When AcSc(PO4)2 (P-3m1) is calculated with DFT-HSE06, the theoretical electronic band gap is 6.04 eV.

We ran DFT-HSE06 on EuAgSeF (P4/nmm) and found that its theoretical electronic band gap is 1.15 eV. In experiments on it, the band gap is 2.11 eV (powder, diffuse reflectance spectroscopy).

When C3H4N9O3Rb (P-1) is calculated with DFT-HSE06, the theoretical electronic band gap is 3.63 eV.

We ran DFT-r2SCAN on CrSnSe2 (R-3m) and found that its theoretical electronic band gap is 0.00 eV.

We ran DFT-HSE06 on Rb2AcOsO6 (Fm-3m) and found that its theoretical electronic band gap is 0.89 eV.

When Cd3BeSe4 (P-43m) is calculated with GW (G0W0 from r2SCAN), the theoretical electronic band gap is 2.38 eV.

When SrMgGe2O6 (C2/c) is calculated with DFT-HSE06, the theoretical electronic band gap is 5.02 eV.

When Cs2SeS2 (Cmc2_1) is calculated with DFT-HSE06, the theoretical electronic band gap is 2.15 eV.

When NiB12H12 (C2/c) is calculated with DFT-HSE06, the theoretical electronic band gap is 3.55 eV.

When Cs2TcBr5F (I4mm) is calculated with DFT-HSE06, the theoretical electronic band gap is 2.90 eV.

When Sr3Zn3Ga8 (C2/m) is calculated with DFT-r2SCAN, the theoretical electronic band gap is 0.00 eV.

We ran DFT-HSE06 on HgGeSe (Pmn2_1) and found that its theoretical electronic band gap is 0.54 eV.

We ran r2SCAN+rVV10 on SrBeI4 (P2_1/m) and found that its theoretical electronic band gap is 4.04 eV.

We ran DFT-HSE06 on FePd8Ag2 (C2/m) and found that its theoretical electronic band gap is 0.00 eV.

We ran r2SCAN+rVV10 on GeTeBr (C2/m) and found that its theoretical electronic band gap is 0.92 eV.

When LiCaSb (Pnma) is calculated with DFT-HSE06, the theoretical electronic band gap is 1.22 eV.